Calculated properties

At the SevenNet-0 (machine-learned potential) level, ordered CdSe<sub>0.5</sub>S<sub>0.5</sub> [P-4m2] shows a bulk modulus of 47 GPa. According to GGA-PBE, Zr<sub>5</sub>CN<sub>4</sub> [I4/mmm] has a bulk modulus of 244 GPa. According to GGA-PBEsol, Ga<sub>4</sub>As<sub>2</sub>BrCl [Pm] has a bulk modulus of 28 GPa. At the PET-OMat-S (machine-learned potential) level, WMoGe<sub>2</sub>Si<sub>2</sub> [P4mm] shows a bulk modulus of 182 GPa. At the MACE-MPA-0 (machine-learned potential) level, ordered In<sub>0.75</sub>Al<sub>0.25</sub>N [Pmmm] shows a bulk modulus of 188 GPa. At the PET-OMat-S (machine-learned potential) level, TiNb3C2N2 [P-6m2] shows a bulk modulus of 271 GPa. According to GGA-PBEsol, Cu<sub>4</sub>In<sub>3</sub>AlO<sub>8</sub> [P2/m] has a bulk modulus of 143 GPa. According to PET-OMat-S (machine-learned potential), Ta3MoW2N6 [P3] has a bulk modulus of 336 GPa. According to GGA-PBEsol, YSc<sub>2</sub>N<sub>3</sub> [Immm] has a bulk modulus of 194 GPa. At the Stillinger-Weber (force field) level, ordered Cd<sub>0.8</sub>Hg<sub>0.2</sub>S [I-4m2] shows a bulk modulus of 62 GPa. According to LDA, CsRbSnI<sub>6</sub> [F-43m] has a bulk modulus of 17 GPa. At the Tersoff (force field) level, cubic diamond (C) shows a bulk modulus of 446 GPa. Experimentally, it has a bulk modulus of 442 GPa (diamond). At the PET-OMat-S (machine-learned potential) level, CoCuSi<sub>4</sub> [R-3m] shows a bulk modulus of 132 GPa. According to PET-MAD-S 1.6 (machine-learned potential), Pt<sub>2</sub>SSe<sub>2</sub>Te [Cm] has a bulk modulus of 39 GPa. According to PET-OMat-S+D3(BJ) (machine-learned potential), TiSn2S2Se4 [P3m1] has a bulk modulus of 37 GPa. According to PET-OMAD-S (machine-learned potential), rock-salt ScN [Fm-3m] has a bulk modulus of 194 GPa. In experiments on it, the bulk modulus is 221 GPa (powder, synchrotron XRD in a diamond anvil cell to 53.9 GPa). At the GGA-PBEsol level, Y<sub>4</sub>Sb<sub>2</sub>S<sub>3</sub> [P-6m2] (remark: doubtful: differences from other cells or methods may come from unequal k-meshes, smearings or other settings) shows a bulk modulus of 65 GPa. At the PET-OMat-S (machine-learned potential) level, Co<sub>2</sub>Al<sub>3</sub> [C2/m] shows a bulk modulus of 105 GPa. At the GGA-PBEsol level, PdNiGe [Pmn21] shows a bulk modulus of 172 GPa. At the GGA-PBEsol level, RuIrO<sub>4</sub> [Cmmm] shows a bulk modulus of 294 GPa. At the MACE-MPA-0+D3(BJ) (machine-learned potential) level, Cu<sub>3</sub>In<sub>2</sub>AlO<sub>6</sub> [C2/m] shows a bulk modulus of 136 GPa. At the GFN1-xTB (tight binding) level, Si<sub>4</sub>Ge<sub>3</sub>C [P-43m] shows a bulk modulus of 100 GPa. At the PET-OMAD-S (machine-learned potential) level, W<sub>2</sub>Ti<sub>2</sub>C<sub>3</sub>Si [P-3m1] shows a bulk modulus of 241 GPa. At the GGA-PBEsol level, HgZn<sub>3</sub>S<sub>2</sub>Te<sub>2</sub> [Cm] shows a bulk modulus of 55 GPa.